First-principles data

Q: What does GGA-PBEsol give for GaAl2InBAs5 [Cm, #8] (+3% biaxial strain parallel to (001), zero out-of-plane strain) (remark: without LO-TO splitting)?
A: The highest-frequency Γ mode without LO–TO splitting is 558 1/cm.

Q: What does GGA-PBEsol give for K2BaMo2O8 [R-3m] (-2% uniaxial strain along [1-100]) (remark: without LO-TO splitting)?
A: The highest-frequency Γ mode without LO–TO splitting is 907 1/cm.

Task: estimate the SevenNet-l3i5 (machine-learned potential) result for barium hexafluoroiridate(IV) [R-3m, #166] (ε_biax = +0.75% in the (11-20) plane) (remark: without LO-TO splitting).
Answer: highest-frequency Γ mode without LO–TO splitting 574 1/cm

Q: What does GGA-PBEsol give for MoNb [C2/m, #12] (remark: without LO-TO splitting)?
A: The highest-frequency Γ mode without LO–TO splitting is 255 1/cm.

Q: What does EAM (force field) give for PbTi3 [Cmcm, #63] (remark: without LO-TO splitting)?
A: The highest-frequency Γ mode without LO–TO splitting is 228 1/cm.

Q: What does MACE-MPA-0 (machine-learned potential) give for Nb2FeCa3O9 [P-3m1, #164] (remark: without LO-TO splitting)?
A: The highest-frequency Γ mode without LO–TO splitting is 763 1/cm.

In experiments on unstrained FeSi (cubic B20, P213), the highest zone-centre phonon is 436 cm⁻¹ (Raman scattering).
Q: What does GGA-PBEsol give for iron monosilicide [P6/mmm, #191] (in the unit cell of FeGe) (remark: without LO-TO splitting)?
A: The highest-frequency Γ mode without LO–TO splitting is 378 1/cm.

Task: estimate the GGA-PBEsol result for indium monoxide [I4/mmm, #139] (remark: without LO-TO splitting).
Answer: highest-frequency Γ mode without LO–TO splitting 513 1/cm

Q: What does BEEF-vdW give for AlNi2AgO4 [I-42m, #121] (ε_biax = +2.4% in the (110) plane) (remark: doubtful: the cells may differ in a second way, such as a distortion that only some of them made, so their differences needn't come from the stated change; without LO-TO splitting)?
A: The highest-frequency Γ mode without LO–TO splitting is 673 1/cm.

Q: What does MACE-MPA-0 (machine-learned potential) give for Mg3Cd2SSe4 [R3m, #160] (remark: without LO-TO splitting)?
A: The highest-frequency Γ mode without LO–TO splitting is 347 1/cm.

Q: What does HSE06 hybrid DFT give for chromium monocarbide [Fm-3m, #225] (ε_biax = +1.6% in the (110) plane) (remark: without LO-TO splitting)?
A: The highest-frequency Γ mode without LO–TO splitting is 492 1/cm.

Task: estimate the GGA-PBEsol result for cesium hexafluorohafnate [P-3m1, #164] (remark: without LO-TO splitting).
Answer: highest-frequency Γ mode without LO–TO splitting 582 1/cm

Task: estimate the GGA-PBEsol result for Sn7C [Pmm2, #25] (+1.5% axial strain along [001] at fixed cross-section) (remark: without LO-TO splitting).
Answer: highest-frequency Γ mode without LO–TO splitting 481 1/cm

Q: What does PET-MAD-S 1.6 (machine-learned potential) give for Al3NP2 [P-4m2] (remark: without LO-TO splitting)?
A: The highest-frequency Γ mode without LO–TO splitting is 618 1/cm.

Task: estimate the r2SCAN meta-GGA result for PbCdSe2 [R-3m] (-1% uniaxial strain along [0001]) (remark: without LO-TO splitting).
Answer: highest-frequency Γ mode without LO–TO splitting 156 1/cm

Task: estimate the GGA-PBEsol result for zinc diphosphide [P6_3/mmc, #194] (in the unit cell of HgP2) (remark: without LO-TO splitting).
Answer: highest-frequency Γ mode without LO–TO splitting 503 1/cm

Q: What does r2SCAN meta-GGA give for SnGe3Si6 [I-4m2, #119] (remark: without LO-TO splitting)?
A: The highest-frequency Γ mode without LO–TO splitting is 471 1/cm.

Q: What does GGA-PBEsol give for wurtzite cadmium selenide (uniaxial strain ∥ [11-20]: -0.75%) (remark: without LO-TO splitting)?
A: The highest-frequency Γ mode without LO–TO splitting is 184 1/cm.

Q: What does GGA-PBEsol give for BaCaMg [I4mm] (remark: without LO-TO splitting)?
A: The highest-frequency Γ mode without LO–TO splitting is 181 1/cm.

Task: estimate the r2SCAN meta-GGA result for VTaTi2Ge2 [P-4m2, #115] (remark: without LO-TO splitting).
Answer: highest-frequency Γ mode without LO–TO splitting 317 1/cm

Task: estimate the PET-OMat-S (machine-learned potential) result for Sc2SbBi [P6_3/mmc, #194] (4 GPa) (remark: without LO-TO splitting).
Answer: highest-frequency Γ mode without LO–TO splitting 252 1/cm

Q: What does r2SCAN+D3(BJ) give for SbAsTeSe2 [Cm, #8] (remark: without LO-TO splitting)?
A: The highest-frequency Γ mode without LO–TO splitting is 239 1/cm.

As measured, unstrained CN (Pbca) has a highest zone-centre phonon of 2340 cm⁻¹ (20 K, Raman spectroscopy).
Q: What does GGA-PBEsol give for CN [Pnnm, #58] (uniaxial strain ∥ [010]: +0.5%) (remark: without LO-TO splitting)?
A: The highest-frequency Γ mode without LO–TO splitting is 1329 1/cm.

Task: estimate the MACE-MPA-0 (machine-learned potential) result for YHf2TaO8 [I-4m2] (remark: without LO-TO splitting).
Answer: highest-frequency Γ mode without LO–TO splitting 878 1/cm